{"formula": "vacancy-ordered double perovskite cesium hexaiodoplatinate", "case": "+0.8% biaxial strain in the (111) plane", "xc": "LDA", "ΔE vs. the undeformed cell [meV/atom]": 0.687, "mean in-plane stress σ∥ (positive = tensile) [GPa]": 0.378}
{"formula": "1T-VTe2", "sg": "P-3m1", "case": "+2% uniaxial strain along [0001]", "xc": "r2SCAN+rVV10", "magnetic moment [μ_B/atom]": 0.43}
{"formula": "tetragonal La1 O2 S1 Ti1", "sg": "P4/mmm", "xc": "MACE-MPA-0 (machine-learned potential)", "remark": "without LO-TO splitting", "ω_max(Γ) [1/cm]": 380}
{"formula": "K2N2O3S3", "sg": "Pm", "xc": "HSE06@PBE", "calculated minimum direct energy gap [eV]": 2.204}
{"formula": "beta-silicon nitride", "case": "+1.5% biaxial strain in the (0001) plane", "measured": "unstrained Si3N4 (P63/m): volume 10.39 Å³/atom (150 K, diffraction)", "xc": "PBE+D3", "average volume per atom [Å³/atom]": 10.8}
{"formula": "rhombohedral Ca1 Fe2 Hf1 O6", "sg": "R32", "case": "at 6 GPa", "xc": "SevenNet-0 (machine-learned potential)", "average volume per atom [Å³/atom]": 11.0}
{"formula": "MnBiTe3", "sg": "C2/m", "case": "+4.5% shear strain between [001] and [010]", "xc": "LDA", "highest spin magnetic moment among all atomic sites [Bohr magnetons]": 3.417}
{"formula": "rhombohedral aluminum oxide", "sg": "R3m", "case": "at 7.5 GPa", "xc": "PET-OMAD-S (machine-learned potential)", "ΔH relative to C2/m [meV/atom]": 55.66}